Compound & Space group & Method & Result & observed \\
\hline
angelellite (Fe$_{4}$O$_{3}$(AsO$_{4}$)$_{2}$) & - & HSE06 & sizes of the largest moments within atomic spheres (Fe) 3.99 μB & ordered moment 4.37 μB (for Fe, neutron powder diffraction) \\
La2CuFeO6 & R-3 & HSE06 & sizes of the largest moments within atomic spheres (Fe) 3.86 μB; sizes of the largest moments within atomic spheres (Cu) 1.00 μB & - \\
Li$_{4}$LaCu$_{3}$F$_{12}$ & Im$\bar{3}$ & HSE06 & sizes of the largest moments within atomic spheres (Cu) 0.57 μB & - \\
CsK$_{2}$Mn(PO$_{4}$)$_{2}$ & C2/m & HSE06 & sizes of the largest moments within atomic spheres (Mn) 3.39 μB & - \\
Sr$_{2}$AgCuF$_{8}$ & P$\bar{1}$ & HSE06 & sizes of the largest moments within atomic spheres (Cu) 0.81 μB; sizes of the largest moments within atomic spheres (Ag) 0.62 μB & - \\
ScP$_{2}$O$_{7}$ & P2$_{1}$ & HSE06 & sizes of the largest moments within atomic spheres (O) 0.21 μB & - \\
VF3·2H2O & P21/c & HSE06 & sizes of the largest moments within atomic spheres (V) 1.51 μB & - \\
Cu$_{3}$ZnCo$_{4}$O$_{12}$ & Im$\bar{3}$ & HSE06 & sizes of the largest moments within atomic spheres (O) 0.16 μB & - \\
Na$_{2}$AgPtO$_{4}$ & P2/m & HSE06 & sizes of the largest moments within atomic spheres (Ag) 0.44 μB; sizes of the largest moments within atomic spheres (O) 0.27 μB & - \\
KCaVBr$_{6}$ & C2/c & HSE06 & sizes of the largest moments within atomic spheres (V) 1.85 μB & - \\
YMg30CrO32 & P4/mmm & HSE06 & sizes of the largest moments within atomic spheres (Cr) 3.84 μB & - \\
CoVBr$_{6}$ & C2/m & HSE06 & sizes of the largest moments within atomic spheres (Co) 2.65 μB; sizes of the largest moments within atomic spheres (V) 1.08 μB & - \\